First-principles data

In the lab, MgMoO4 (C2/m) shows a volume of 13.23 Å³/atom (293 K, diffraction). Within HSE06, β-MgMoO4 [C2/m] is found to have a cell volume per atom of 13.4 Å3/atom. Within r2SCAN, Sc2IF5 [Pbam] is found to have a cell volume per atom of 20.9 Å3/atom. Substitutional zirconium on the scandium site in LaBiSc2O6 [Pmc21] was studied in the study of a defect in HSE06 (with r²SCAN's lattice and size correction), where its donor level below the CBM (HSE06) equals 1.12 eV, its HSE06 defect acceptor level above the VBM equals 3.36 eV and its deepest defect level from the nearest band edge (HSE06) equals 1.12 eV. Within r²SCAN+U, tetragonal scheelite BiVO4(112) [I41/a] is found to have a surface energy per unit area of 0.52 J m⁻². La2Os3Zn [P63/mmc] was studied in r2SCAN, where its magnetic moment equals 0.00 Bohr magnetons per atom. Within rev-vdW-DF2, Rb2Zr2S3 [R-3m] is found to have a magnetic moment of 0.00 Bohr magnetons per atom. UTaC2 [Pnma] was studied in r2SCAN, where its magnetic moment equals 0.00 Bohr magnetons per atom. Na3Zn2SbO6 [C2/m] was studied in r2SCAN, where its bulk modulus B equals 113 GPa. Within r2SCAN, Pd15Se2 [Cmmm] is found to have a cell volume per atom of 15.7 Å3/atom. A neutral copper-site vacancy in CuSi2P3 [Imm2] (Cu-rich) was studied in r2SCAN, where its ΔE_f equals 1.05 eV. Within r2SCAN, PrRu2Si2(103) [P4/nmm] is found to have a surface energy per unit area of 1.46 J m⁻². Within r²SCAN+rVV10, ordered SnSe0.5S0.5 [P21/m] is found to have a magnetic moment of 0.00 Bohr magnetons per atom. Within r2SCAN, the (100) surface of HfRuIrIn [P42/mmc] is found to have a surface energy per unit area of 2.14 J m⁻². GdAg12Cd11Ga12AsTe35 [Cm] was studied in HSE06, where its calculated E_gap equals 0.74 eV. TlGa3N4 [I-42m] was studied in HSE06, where its calculated E_gap equals 1.50 eV. ordered Rb0.5K0.5TaTeO6(021) [C2221] was studied in r2SCAN (remark: may be polar), where its surface energy per unit area equals 1.23 J m⁻². In the lab, Sr2CoSi2O7 (P-421m) shows a saturation moment per atom of 0.2917 μB (single crystal, in a saturating field, 2 K, high-field magnetization up to 32 T). Within HSE06, åkermanite-type Sr2CoSi2O7 is found to have a magnetic moment of 0.00 Bohr magnetons per atom. Within HSE06, Sr15Ti16TeO48 [Fmm2] is found to have a cell volume per atom of 11.9 Å3/atom. ZnSiS3 [P-1] was studied in HSE06, where its cell volume per atom equals 23.4 Å3/atom. Within r2SCAN, Hf3VC4 [C2/m] is found to have a shear modulus of elasticity of 196 GPa and an elastic modulus (E) of 468 GPa. Within r2SCAN, BaSrTeO5 [Pnma] is found to have a cell volume per atom of 14.6 Å3/atom. RaCu2TiS4(010) [Ama2] was studied in r²SCAN+rVV10, where its semilocal EA equals 2.46 eV and its ionisation potential from a semi-local functional equals 4.15 eV. YMg2 [Fd-3m] was studied in r2SCAN, where its magnetic moment equals 0.00 Bohr magnetons per atom. Within r2SCAN, LaBiO4 [P2/c] is found to have a magnetic moment of 0.00 Bohr magnetons per atom.